pyrite-type MgTe2 by HSE06 → calculated smallest direct band-gap energy E_g,dir 1.84 eV
VAgCs2S4 (space group Fddd, No. 70) by HSE06 → calculated smallest direct band-gap energy E_g,dir 2.60 eV
MgBi2O5 (space group Pbca, No. 61) by HSE06 → calculated smallest direct band-gap energy E_g,dir 1.87 eV
K2HgO2 (space group I4/mmm) by HSE06 → calculated smallest direct band-gap energy E_g,dir 3.71 eV
ScLiB2O5 (space group P-1, No. 2) by HSE06 → calculated smallest direct band-gap energy E_g,dir 5.91 eV, crystallographic density D_x 2.70 g/cm3, E_hull (compound itself excluded from the hull) 80 meV/atom
β-VTl3O4 by HSE06 → calculated smallest direct band-gap energy E_g,dir 3.82 eV, crystallographic density D_x 7.31 g/cm3, E_hull (compound itself excluded from the hull) 22 meV/atom
orthorhombic LaScO3 (space group Pnma) by HSE06 → calculated smallest direct band-gap energy E_g,dir 5.86 eV, calculated SOC-corrected band gap 5.84 eV [measured: band gap = 6.0 eV (onset of optical conductivity)]
HgInAlTe4 (space group I-4) by HSE06 → calculated smallest direct band-gap energy E_g,dir 1.78 eV, calculated SOC-corrected band gap 1.48 eV
chalcopyrite-type ZnGeP2 by r2SCANh → calculated smallest direct band-gap energy E_g,dir 2.08 eV, crystallographic density D_x 4.18 g/cm3, E_hull (compound itself excluded from the hull) -43 meV/atom [measured: smallest direct gap = 2.39 eV (300 K, reflectance spectra), density = 4.17 g/cm³ (chalcopyrite)]
ScCsTe2 (space group P63/mmc, No. 194), non-spin-polarized by r2SCAN → calculated smallest direct band-gap energy E_g,dir 1.73 eV
GaZn2CuS4 (space group I-42m, No. 121) by HSE06 → calculated smallest direct band-gap energy E_g,dir 2.63 eV
InSiS3 (space group P1, No. 1) by HSE06 → calculated smallest direct band-gap energy E_g,dir 3.58 eV
M′-type TaNdO4 by HSE06 (remark: 4f levels left out) → calculated smallest direct band-gap energy E_g,dir 5.95 eV, calculated SOC-corrected band gap 5.53 eV
Al4Sb3As (space group P-43m, No. 215) by HSE06 → calculated smallest direct band-gap energy E_g,dir 1.57 eV
MoV7Ti4O28 (space group P1, No. 1) by HSEsol → calculated smallest direct band-gap energy E_g,dir 1.58 eV, crystallographic density D_x 2.91 g/cm3, E_hull (compound itself excluded from the hull) 19 meV/atom
defect chalcopyrite Ga2ZnSe4 by HSE06 → calculated smallest direct band-gap energy E_g,dir 2.52 eV, calculated SOC-corrected band gap 2.37 eV [measured: band gap = 2.2 eV (defect chalcopyrite, 298 K, approximate)]
chalcopyrite AgAlS2 (space group I-42d) by HSE06 → calculated smallest direct band-gap energy E_g,dir 3.21 eV [measured: band gap = 3.13 eV (single crystal, room-temperature gap)]
ZnTe by HSE06 → calculated smallest direct band-gap energy E_g,dir 2.23 eV, calculated SOC-corrected band gap 1.92 eV [measured: band gap = 2.26 eV (cubic, 300 K), band gap = 2.2 eV (sphalerite)]
Ge4As2Te7 (space group R-3m, No. 166) by HSE06 → calculated smallest direct band-gap energy E_g,dir 0.46 eV
LuYO4 (space group Cm, No. 8) by HSE06 → calculated smallest direct band-gap energy E_g,dir 5.93 eV, calculated SOC-corrected band gap 5.82 eV
Pb7Bi4Se13 (space group C2/m) by HSE06 → calculated smallest direct band-gap energy E_g,dir 0.95 eV, calculated SOC-corrected band gap 0.33 eV [measured: band gap = 0.23 eV (diffuse reflectance), band gap = 0.29 eV (monoclinic)]
InAsO4 (space group Cmcm, No. 63) by HSE06 → calculated smallest direct band-gap energy E_g,dir 3.72 eV, calculated SOC-corrected band gap 3.52 eV, crystallographic density D_x 5.30 g/cm3, E_hull (compound itself excluded from the hull) -83 meV/atom
Nd4O4Se3 (space group Amm2, No. 38) by HSE06 (remark: 4f levels left out) → calculated smallest direct band-gap energy E_g,dir 2.24 eV, calculated SOC-corrected band gap 2.16 eV [measured: optical gap = 1.9 eV (roughly, at an unstated temperature, by diffuse reflectance), band gap = 1.87 eV (diffuse reflectance)]
ZnMg4O5 (space group C2/m, No. 12) by HSE06 → calculated smallest direct band-gap energy E_g,dir 5.83 eV
ScLi3O3 (space group R-3, No. 148) by HSE06 → calculated smallest direct band-gap energy E_g,dir 6.73 eV
Au2O7Se2 (space group Pba2, No. 32) by HSE06 → calculated smallest direct band-gap energy E_g,dir 3.00 eV, calculated SOC-corrected band gap 3.04 eV
Ti3RuO8 (space group Immm) by HSE06 → calculated smallest direct band-gap energy E_g,dir 1.86 eV
ν-DyBO3 (space group P-1) by HSE06 (remark: 4f levels left out) → calculated smallest direct band-gap energy E_g,dir 7.26 eV, calculated SOC-corrected band gap 7.24 eV
Ti2Sr5N6 (space group P-1, No. 2) by HSE06 → calculated smallest direct band-gap energy E_g,dir 2.74 eV, calculated SOC-corrected band gap 2.43 eV, crystallographic density D_x 4.52 g/cm3, E_hull (compound itself excluded from the hull) -16 meV/atom
Ba2SiSe4 (space group P21/m, No. 11) by HSE06 → calculated smallest direct band-gap energy E_g,dir 3.25 eV
GaS (space group R-3m, No. 166) by HSE06 → calculated smallest direct band-gap energy E_g,dir 2.40 eV, calculated SOC-corrected band gap 2.37 eV [measured: GaS (3-layer polytype, R-3m): band gap = 2.55 eV (film, room-temperature photoluminescence)]
Ga4GeAs2Se (space group I-42m, No. 121) by HSE06 → calculated smallest direct band-gap energy E_g,dir 1.35 eV, calculated SOC-corrected band gap 1.24 eV